compound, space group, case, functional, remark, computed band gap E_g [eV], lab value
Cd4Hg2SeS5, P3m1, biaxially strained by +4.5% in the (11-20) plane, r²SCAN, -, 0.2, -
LaScTa2O8, Cm, +2% uniaxial strain along [100], PBEsol, -, 3.4, -
ordered Hg0.25Zn0.75S, Pm, P = 6 GPa, r²SCAN, -, 1.8, -
Mg2CdZn2O5, R3m, +3% axial strain in the [0001] direction, PBEsol, -, 0.5, -
LiBiO2, P4mm, "under biaxial strain of +4.5% in the (100) plane, other dimensions fixed", PBE0@PBE, "doubtful: the step to a band edge, which was taken from another method's bands, may not hold here", 3.0, -
α-Si3N4, P31c, -1.2% uniaxial strain along [0001], HSE06@PBE, -, 5.9, "unstrained Si3N4 (P31c): optical gap 5.6 eV (powder, diffuse reflectance edge)"
K3NaTe2O6, P-3, -, HSE06@PBE, -, 4.8, -
InGa3Al2P6, Pm, +1.5% axial strain in the [010] direction, HSE06@PBE, -, 2.2, -
wurtzite AlN, P63mc, -, B3LYP, -, 6.0, "band gap 6.2 eV (2H, direct)"
Sn2SeO3, R-3m, -, HSE06@PBE, -, 2.7, -
MgTe, F-43m, -, HSE06@PBE, -, 3.2, band gap 3.6 eV
ordered Ga0.5In0.5N, P4/mmm, -, WC, -, 0.0, "Ga0.5In0.5N (alloy, wurtzite, P63mc): band gap 1.75 eV (film, 295 K, optical absorption)"
CuFeSe2, P3m1, biaxially strained by -0.75% in the (0001) plane, PBE, -, 0.0, -
Mg2CdZnSe4, R-3m, -, r²SCAN0, -, 2.4, -
Al5GaP6, P31m, -, PBE+D3, -, 1.7, -
WSeTe, P63mc, -1% axial strain in the [11-20] direction, GW (G0W0@PBE), -, 1.0, -